Compound  Space group  Case  Method  Calculated electronic band gap [eV]  expt.
ordered NbSTe0.5Se0.5  R3m  1 + 1 superlattice  DFT (LDA)  0.00  -
SnSSe  I212121  -  DFT-PBE  1.57  SnSSe (alloy, P-3m1): band gap 1.59 eV (nanostructure, diffuse reflectance)
La2MnCoSi2  P-4m2  -  DFT-PBE  0.00  -
GaSe  -  sheet, two layers, turned 180°, Se over Ga  HSE06@PBE  2.26  -
GeBi2SeTe3  -  sheet  DFT (LDA)  0.51  -
ordered ScTa0.5Nb0.5O4  Cmmm  2 + 2 superlattice  PBE0  4.48  -
SnS2  -  sheet, two layers, parallel, S over Sn  HSEsol  2.07  -
InScSTe2  -  sheet, two layers, turned 180°, S over a deeper Te  LDA (VWN)  0.19  -
NiPdGe2  Pmn21  2 + 2 superlattice  vdW-DF-cx  0.00  -
PdNiTe4  P2/m  -  DFT-PBE  0.00  -
Cu3Te2  P4mm  -  DFT-r2SCAN  0.00  -
W3Re  P42/mmc  -  DFT-PBE  0.00  W3Re (A15, Pm-3n): band gap 0 eV (a metal, no gap)
NaAuO  Cmme  -  HSE06@PBE  3.06  -
HfCo2Si  P4/mmm  -  DFT (LDA)  0.00  -
NaLiTaNbO6  R3  1 + 1 superlattice  PBE0@PBE  5.87  -
WO2  -  sheet, two layers, turned 180°, O over O  DFT-PBE  1.25  -
Y2PtAuZn2  P4mm  1 + 1 superlattice  DFT-PBEsol  0.00  -
InTe  -  sheet, two layers, turned 180°, Te over In  DFT (LDA)  0.85  -
Sc4AlInN6  Pmmm  1 + 1 superlattice  WC  0.79  -
CdInAlS4  -  sheet, two layers, turned 180°, S over a deeper S  HSE06@PBE  1.87  -
ordered Ta0.5Nb0.5Si0.75Ge0.25  Pm  -  LDA+SOC  0.00  -
Pd  Fm-3m  -  DFT-PBEsol  0.00  band gap 0 eV (a metal, no gap)
BiSbSe2Te  -  sheet, two layers, turned 180°, Se over Te  PBE0@PBE  1.56  -
GeSb2Te4  -  sheet  DFT (LDA)  0.33  -